Within the Hubbard-I limit (on PBEsol, with multiplets scaled to measurement), Li₂CeBr₂Cl₄ (#12) is found to have a f ion's valence in the Hubbard-I limit of 3 and an energy to bring an electron from the filled bands into the f shell, in the Hubbard-I limit of 6.2 eV.
Within the Hubbard-I limit (on PBEsol, with multiplets scaled to measurement), GdHfH4 (P4/mmm) is found to have a f ion's valence in the Hubbard-I limit of 3 and an energy to bring an electron from the filled bands into the f shell, in the Hubbard-I limit of 4.8 eV.
Yb₂P (#166) was studied in the Hubbard-I limit (on PBEsol, with multiplets scaled to measurement), where its f ion's valence in the Hubbard-I limit equals 2.